Task: estimate the HSE06 hybrid DFT result for InV3 (P4/mmm).
Answer: cell volume per atom 15.0 Å³ per atom

Task: estimate the PET-OMat-S (machine-learned potential) result for Sc2SbTe (P4/mmm).
Answer: cell volume per atom 25.5 Å³ per atom

Task: estimate the optB86b-vdW result for HfZrMg10 (C2/m).
Answer: cell volume per atom 21.9 Å³ per atom

Q: What does HSE06 hybrid DFT give for TiMgN2 (R-3m)?
A: The cell volume per atom is 9.7 Å³ per atom.

Task: estimate the r2SCAN+D4 result for 8H-SiC (P63mc) (at 2 GPa).
Answer: cell volume per atom 10.2 Å³ per atom
In experiments on SiC (8-layer polytype, P63mc) at ambient pressure, the volume is 10.34 Å³/atom (diffraction).

Q: What does DFT-LDA give for kotulskite (PdTe) (P63/mmc)?
A: The cell volume per atom is 20.4 Å³ per atom.
In the lab, it shows a volume of 21.17 Å³/atom (diffraction).

Task: estimate the HSE06 hybrid DFT result for Al2AgCuCo4 (Cmmm).
Answer: cell volume per atom 13.4 Å³ per atom

Task: estimate the r2SCAN meta-GGA result for SiTe2 (I-42d).
Answer: cell volume per atom 34.6 Å³ per atom

Q: What does r2SCAN meta-GGA give for MgLiNaSe2 (P3m1)?
A: The cell volume per atom is 22.2 Å³ per atom.

Q: What does PET-OMat-S (machine-learned potential) give for In2Al5As4Bi3 (R3m)?
A: The cell volume per atom is 29.2 Å³ per atom.

Q: What does HSE06+D3(BJ) give for GeGaSbSe (P3m1)?
A: The cell volume per atom is 26.0 Å³ per atom.

Task: estimate the PET-OMat-S (machine-learned potential) result for AuLaS2 (P21/m) ([100] axis strained uniaxially by +2.4%) (remark: doubtful).
Answer: cell volume per atom 31.9 Å³ per atom

Q: What does DFT-LDA give for Sc3Si (Pm-3m)?
A: The cell volume per atom is 18.5 Å³ per atom.

Task: estimate the PET-MAD-S 1.6 (machine-learned potential) result for InGa2AsSb2 (Imm2) ([001] axis strained uniaxially by +1.5%).
Answer: cell volume per atom 28.9 Å³ per atom

Task: estimate the HSE06 hybrid DFT result for Y6PdPtAg4 (I4/mmm).
Answer: cell volume per atom 23.2 Å³ per atom

Task: estimate the PET-MAD-S 1.6 (machine-learned potential) result for RbCuZnSe2 (Cmme).
Answer: cell volume per atom 25.9 Å³ per atom

Task: estimate the AM05 result for La2SrS2F4 (I4/mmm) (+0.5% biaxial strain parallel to (001)).
Answer: cell volume per atom 17.8 Å³ per atom

Task: estimate the MACE-MPA-0 (machine-learned potential) result for Ca2PF (Pmmn).
Answer: cell volume per atom 21.5 Å³ per atom

Task: estimate the MACE-MPA-0 (machine-learned potential) result for RbK3SeTe (R3m).
Answer: cell volume per atom 44.3 Å³ per atom

Q: What does DFT (PBEsol) give for Al3RuIrMo3 (P3m1)?
A: The cell volume per atom is 15.4 Å³ per atom.

Task: estimate the SG4 result for Hf2C (P-31m).
Answer: cell volume per atom 15.8 Å³ per atom

Task: estimate the PET-OMAD-S (machine-learned potential) result for GaIrZrMg (F-43m).
Answer: cell volume per atom 16.3 Å³ per atom

Task: estimate the rVV10 result for Sn2Ge2SSe3 (Pm).
Answer: cell volume per atom 26.2 Å³ per atom

Task: estimate the DFT (PBEsol) result for GaInLa2O6 (R-3).
Answer: cell volume per atom 12.8 Å³ per atom